Calculated properties

1. CaTi2In2Ga2 (space group Imm2): PET-OMat-S (machine-learned potential) volume 20.4 Å³/atom
2. Al7P6As (space group Imm2), Mg substituting for Al (site 1 of 4), 1 in 14: DD-RSH-CAM calculated gap between filled and empty levels 0.000 eV
3. A15 Nb3Si (space group Pm-3n), Mg substituting for Si, 1 in 8: GGA-PBEsol density of states within about 0.4 eV of the Fermi level 1.091 states/eV per atom
4. AlAsInSb (space group P3m1, #156): SevenNet-l3i5 (machine-learned potential) elastic constant C44 16.78 GPa, Poisson's ratio (Hill average) 0.323, longitudinal speed of sound in a polycrystal 3.997 km/s, transverse speed of sound in a polycrystal 2.044 km/s, elastic Debye temperature 219.7 K
5. Cd5S5TeZn (space group Cm, #8): MS1 (remark: doubtful: it includes the strain energy of another functional's geometry) energy of formation -0.60 eV/atom
6. Cr2MgO4 (space group I41/amd, #141): GGA-PBEsol largest spin moment on one atom 2.702 μB; vs experiment: ordered moment = 1.63 μB (for Cr, neutron powder diffraction)
7. BrSbSr2(11-20) (space group R-3m, #166), d_slab = 9.5 Å: HSE12 calculated band gap 1.65 eV
8. Ba3Ga2Si2 (space group C2/m, #12), germanium replacing silicon, 1 in every 10 substituted: r²SCAN substitution energy -0.42 eV
9. Co3Ga4Mn (space group P4/mmm, #123), iridium replacing cobalt (8-fold site), 1 in every 12 substituted: r2SCAN+rVV10 (remark: doubtful: the cells may be in different spin or electronic states, so their differences needn't come from the stated change) density of states within about 0.4 eV of the Fermi level 0.447 states/eV per atom, spin polarisation near the Fermi level -5.59 %, net spin moment of the cell 16.07 μB
10. CuIn3La3Pt2(10-10) (space group P-62m, #189), d_slab = 13.3 Å: HSE work function 2.72 eV
11. In3AlNP3 (space group R3m), neutral Al vacancy (site 2 of 2), 48-atom cell, from the pure elements: r²SCAN defect formation energy 3.62 eV
12. KNbO9Rb2Ta2 (space group P3m1, #156): GGA-PBEsol bulk modulus 140 GPa
13. A-site-ordered perovskite Cr4Cu3LaO12, boron replacing oxygen, 1 in every 24 substituted: r²SCAN (remark: doubtful) change in volume per atom 3.039 %
14. Hf3SnSe8 (space group P2/m), neutral Sn-on-Se antisite (site 2 of 3), 24-atom cell, from the pure elements: HSE06+D3(BJ) (remark: doubtful: it includes the strain energy of another functional's geometry) defect formation energy 1.82 eV
15. Ca3LaZn8 (space group P3, #143), neutral zinc-site vacancy (site 1 of 4), 36-atom supercell, elemental reference states: DFT-LDA (remark: doubtful: it includes the strain energy of another functional's geometry) defect formation energy 1.58 eV
16. CoPtZr4(1 0 1) (space group P4/mcc, #124), d_slab = 6.2 Å: GGA-PBEsol surface energy 1.95 J/m2